DFT results

Formula, Symmetry, System, observed, Method, Remark, Result
Zr4GeSb7, "Pm, No. 6", +0.8% biaxial strain in the (001) plane, -, DFT (r2SCAN), -, lattice constant a 7.391 Å; lattice constant b 4.018 Å; lattice constant c 9.619 Å; density 7.498 g/cm³; mean distance to the nearest neighbour 2.953 Å; shortest distance from Ge to its first shell of neighbours 2.805 Å
GaInN2, "R-3m, No. 166", -, "In0.5Ga0.5N (alloy, wurtzite, P63mc): band gap = 1.75 eV (film, 295 K, optical absorption)", hybrid DFT (HSE06), -, calculated smallest direct gap 1.864 eV
Zn2Al5, "C2/m, No. 12", "+3% biaxial strain in the (001) plane, other dimensions held", -, DFT (PBE), doubtful, energy relative to the unstrained cell 13.73 meV/atom
Co7PtPd6, "P4/mmm, No. 123", -, -, MS2, -, density of states within about 0.4 eV of the Fermi level 0.676 states/eV per atom; spin polarisation near the Fermi level -51.99 %; largest spin moment on one atom 2.061 μB
Ge2SbGaTe5, "P3m1, No. 156", -1.5% biaxial strain in the (0001) plane, -, rev-vdW-DF2, -, "density of states within about 0.2 eV of the Fermi level 0.338 states/eV per atom; energy relative to the unstrained cell 3.148 meV/atom; mean in-plane stress, positive in tension -1.042 GPa"
SnSi4C5, "Imm2, No. 44", -4.5% biaxial strain in the (001) plane, -, PET-OMAD-S (machine-learned potential), -, volume 10.7 Å³/atom
NiMnSb, "I-4m2, No. 119", on the lattice of CuMnSb, "unstrained NiMnSb (C1_b half-Heusler, F-43m): band gap = 0 eV (metallic, no gap)", vdW-DF-cx, -, calculated band gap 0.00 eV
MnCoPtPd, "Pmmm, No. 47", on the lattice of MnCoPtNi, -, DFT (PBEsol), doubtful, density of states within about 0.2 eV of the Fermi level 1.185 states/eV per atom; spin polarisation near the Fermi level 41.02 %
In3N2Sb, I-4m2, -, -, MACE-MPA-0 (machine-learned potential), -, lowest optical phonon at the zone centre (negative if imaginary) 44.91 cm⁻¹
YTlO3, "R32, No. 155", -, -, DFT (r2SCAN), -, elastic Debye temperature 323.6 K
cuprous aluminum tetrachloride, "P-42c, No. 112", -0.5% uniaxial strain along [001], "unstrained CuAlCl4 (P-42c): a = 5.441, c = 10.113 Å (single crystal, single-crystal X-ray diffraction)", DFT (PBEsol), -, lattice constant a 5.415 Å; lattice constant c 9.827 Å; density 2.678 g/cm³; mean distance to the nearest neighbour 2.181 Å; shortest distance from Cl to its first shell of neighbours 2.158 Å; longest distance from Cl to its first shell of neighbours 2.296 Å
KBiCl4, -, nanosheet, -, DFT (r2SCAN), -, ionization potential 7.66 eV